DFT results

Compound	Space group	Case	experimental value	Theory	Remark	Result
Au5Sn	R32	-3% biaxial strain in the (0001) plane	-	PBEsol	-	direction-averaged in-plane stress σip (positive for tension) -7.250 GPa
monoclinic TaBiBa2O6	-	+0.75% uniaxial strain along [001]	-	r2SCAN	-	atomic volume 15.8 Å³ per atom
CaSiSe3	Pm-3m	-	-	r2SCAN	-	density of states within about 0.2 eV of the Fermi energy 0.421 states/eV per atom
PbSi3	P-4m2	-	-	r2SCAN+SOC	-	density of states within about 0.2 eV of the Fermi energy 0.042 states/eV per atom
Zr4Pt4SnGeSi2	Pm	+2.4% uniaxial strain along [001]	-	PBEsol	-	calculated min. direct gap 1.097 eV
tricalcium silicate	I4/mcm	-	Ca3SiO5 (phase not stated): formation enthalpy -688.1 kcal/mol (single crystal, 298 K)	HSE06	-	formation energy -3.09 eV/atom
Al2Cr5CN2	R-3m	no spin	-	PBEsol	-	atomic volume 10.3 Å³ per atom
AlGaSc2N4	I-4	+3% uniaxial strain along [110]	-	GW (G0W0@HSE06)	-	calculated min. direct gap 4.441 eV
Hg8S6TeSe	Pm	-	-	PET-OMAD-S (machine-learned potential)	-	formation energy -0.17 eV/atom
Ta3WSe8	R-3m	-	-	r2SCAN+rVV10	-	density of states within about 0.4 eV of the Fermi energy 0.487 states/eV per atom
stannite copper zinc germanium selenide	-	-	Cu2ZnGeSe4 (phase not stated): band gap 1.57 eV (300 K, direct, average or recommended value)	TPSSh	-	calculated Eg 0.53 eV
CdMgSSe	R3m	+1.5% uniaxial strain along [0001], other dimensions held	-	LDA	-	calculated Eg 1.06 eV
AgTi	R-3m	-	AgTi (P4/nmm): formation enthalpy -3.199 kJ/mol (powder, direct synthesis calorimetry)	r2SCAN-L	-	formation energy 0.21 eV/atom
InSnO3	P-31m	-2.4% biaxial strain in the (0001) plane, other dimensions held	-	WC	-	calculated min. direct gap 1.537 eV
Co2Pt2GeSi3	Pm	+3.6% shear strain between [001] and [010]	-	r2SCAN	-	density of states within about 0.2 eV of the Fermi energy 0.204 states/eV per atom; E(ε) − E(0) 6.523 meV atom⁻¹; shear stress τ 4.252 GPa
AlAgPdHf	F-43m	-	-	r2SCAN	-	density of states within about 0.2 eV of the Fermi energy 0.368 states/eV per atom; avg. Fermi velocity vF 5.497 10⁵ m/s; Hill shear modulus 29.24 GPa; Young's modulus E in the Hill approximation 82.39 GPa; elastic modulus C11 164.4 GPa; elastic modulus C12 143.9 GPa
Al2Se3S2	Cm	-	-	r2SCAN+D3(BJ)	doubtful	reciprocal of the direction-averaged inverse hole effective mass 2.563 mₑ
NiRhVNb5	Pmm2	-	-	PET-OMat-S (machine-learned potential)	-	formation energy -0.15 eV/atom
HfCrRuAl	F-43m	-	-	r2SCAN-L	-	formation energy -0.54 eV/atom
rhodplumsite (Pb2Rh3S2)	-	+1.6% biaxial strain in the (0001) plane	-	PBEsol	-	atomic volume 18.8 Å³ per atom
SnZr4C2Sb	P-6m2	-	-	MS-B86bl	-	density of states within about 0.2 eV of the Fermi energy 0.465 states/eV per atom
Mo2La2C3	C2/m	-1.5% biaxial strain in the (100) plane	-	r2SCAN	doubtful: the average over energy may be far from the value at the Fermi level itself, and can even change the other way	density of states within about 0.2 eV of the Fermi energy 0.396 states/eV per atom
AlAuPdHf	F-43m	-	-	MACE-MPA-0 (machine-learned potential)	-	longitudinal sound speed in the polycrystalline material 3.749 km/s; isotropic aggregate VS 1.286 km/s; Debye temperature from elastic constants 168.4 K
AlAu2Zr	P63/mmc	-2.4% biaxial strain in the (0001) plane	-	HSE06	-	calculated Eg 0.00 eV
AlIr6Sc5	Immm	-	-	r2SCAN	-	mass per unit volume 12.14 g/cc; average nearest-neighbor distance ⟨dNN⟩ 2.719 Å; lattice parameter a 4.492 Å; b 6.341 Å; unit-cell parameter c 13.49 Å; mean first-shell distance at the Sc site 2.888 Å
Bi4Se3Te3	R3m	-	-	PET-OMat-S+D3(BJ) (machine-learned potential)	-	atomic volume 30.9 Å³ per atom
C4H10O	P1	at 1.5 GPa	-	DD-PBE0	-	calculated Eg 10.09 eV
RbNbP2O8	C2/m	-	-	PBEsol+U	-	calculated min. direct gap 2.899 eV
NbV4Ti	F-43m	-	-	HSE06	-	calculated Eg 0.00 eV
Pb2LiRbS3	Cm	-	-	PET-MAD-S 1.6 (machine-learned potential)	doubtful: it relaxed to a cell whose proportions differ from the given one's by over 8%	Hill shear modulus 9.49 GPa; Young's modulus E in the Hill approximation 23.15 GPa; Poisson's ratio (Hill) 0.219; longitudinal sound speed in the polycrystalline material 2.366 km/s; isotropic aggregate VS 1.419 km/s; Debye temperature from elastic constants 149.8 K
ScZr2Au3Al3	Amm2	+2% biaxial strain in the (001) plane	-	MACE-MPA-0 (machine-learned potential)	-	atomic volume 19.1 Å³ per atom
GaAlZn2Ag2Se6	P1	-	-	PET-OMAD-S+D3(BJ) (machine-learned potential)	-	atomic volume 22.8 Å³ per atom